DFT results

1. InVO4 [Cmcm, orthorhombic]: AM05 calculated bandgap 3.18 eV
2. TiClF(11-20) slab [P63/mmc, hexagonal], 6.1 Å thick film: DFT-r2SCAN (remark: doubtful: so small a gap may close between the k-points) calculated bandgap 0.09 eV
3. InGa2Al2Sb5(11-20) slab [R3m, rhombohedral], 4.4 Å thick film: DFT-PBE calculated bandgap 1.18 eV
4. AlCu, (11-20) slab, parent-cubic {110} orientation, with a thickness of about 8 Å: DFT-PBE calculated bandgap 0.00 eV
5. ordered InP0.5As0.5(11-20) slab [P3m1, trigonal], 8.4 Å thick film: DFT-PBEsol calculated bandgap 1.29 eV
6. Hf3SSe5 [R3, rhombohedral], freestanding sheet, 1-layer: HSE06@PBE calculated bandgap 1.53 eV
7. SnGeO4 [P2/c], (001) surface, 5.1 Å film: DFT-r2SCAN calculated bandgap 3.19 eV
8. WC-type ZrS [P-6m2], (11-20) surface, 8.6 Å film: DFT-HSE06 calculated bandgap 0.00 eV [experiment: bulk ZrS (NaCl type, Fm-3m): band gap = 0 eV (a metal, no gap)]
9. Ga3Nb3N8 [Pm, monoclinic]: rev-vdW-DF2 calculated bandgap 1.46 eV
10. Ga2S3 [R-3c, rhombohedral]: PW91 calculated bandgap 0.26 eV [experiment: Ga2S3 (Cc): band gap = 3.2 eV]
11. NaLiSi4N6 [Cm]: DFT-HSE06 calculated bandgap 6.06 eV
12. Ga2S2Se(010) slab [Cc, monoclinic], 9.8 Å thick film: DFT-PBEsol calculated bandgap 1.52 eV
13. CrB [Cmcm], (001) surface, 11.6 Å film: DFT-PBEsol calculated bandgap 0.00 eV [experiment: bulk CrB (orthorhombic, Bf type, Cmcm): band gap = 0 eV (metallic, no gap)]
14. lonsdaleite Ge(0001) slab, hydrogen-terminated film, 6.6 Å thick: HSE03 calculated bandgap 1.10 eV
15. Ba2ZrTiO6 [P4mm, tetragonal]: HSEsol calculated bandgap 3.89 eV [experiment: Ba2ZrTiO6 (alloy, Pm-3m): band gap = 3.3 eV (diffuse reflectance)]
16. 9R-ZnS(11-20) slab, 5.7 Å thick film: DFT-HSE06 calculated bandgap 3.93 eV [experiment: bulk ZnS (β, F-43m): band gap = 3.6 eV (0 K)]
17. K3TaNb2O9 [Cmmm, orthorhombic]: HSE06@PBE calculated bandgap 3.58 eV
18. cubic SrZrO3 [Pm-3m]: PBE0@PBE calculated bandgap 5.88 eV
19. ordered Sn0.5Ge0.5N(010) slab [Ima2, orthorhombic], 3.9 Å thick film: PBE0@PBE calculated bandgap 2.61 eV
20. AgSe, (110) slab, roughly 10 Å in thickness, outermost Se sites occupied by Te: DFT-PBE calculated bandgap 0.00 eV
21. HfSi2C3(110) slab [Cmc21, orthorhombic], 9.9 Å thick film: HSEsol calculated bandgap 1.41 eV
22. LiAuSn, (10-10) slab, roughly 8 Å in thickness, outermost Sn sites occupied by Sb: DFT-PBE calculated bandgap 0.00 eV
23. ZnSiN2 [P3m1], (11-20) surface, 7.6 Å film: DFT-r2SCAN calculated bandgap 1.41 eV
24. TiTaCN(11-20) slab [R3m, rhombohedral], 7.7 Å thick film: BLYP calculated bandgap 0.00 eV
25. HfSSe [P3m1], sheet, 5 layers: DFT-PBE calculated bandgap 0.49 eV
26. PtAs2 [Pa-3, cubic]: DFT-HSE06 calculated bandgap 0.72 eV [experiment: band gap = 0.55 eV]
27. Na2TiWO6 [R3, rhombohedral]: LDA (VWN) calculated bandgap 2.20 eV
28. VTaC2, (11-20) film, about 9 Å thick ({110} on the underlying cubic axes), with Hf for the outermost V: DFT-PBEsol calculated bandgap 0.00 eV
29. ordered Sb2Se1.5Te1.5 [P2/m, monoclinic], freestanding sheet, 1-layer: HSE03 calculated bandgap 0.49 eV [experiment: bulk Sb2Se1.5Te1.5 (alloy): optical gap = 0.09 eV (optical properties)]
30. Cd4IBr5Cl2, freestanding sheet: r2SCAN+D3(BJ) calculated bandgap 3.61 eV
31. Sn [Ia-3, cubic]: rSCAN calculated bandgap 0.00 eV [experiment: Sn (α): band gap = 0.0 eV (0 K, direct)]
32. InS, sheet: HSE06@PBE calculated bandgap 2.76 eV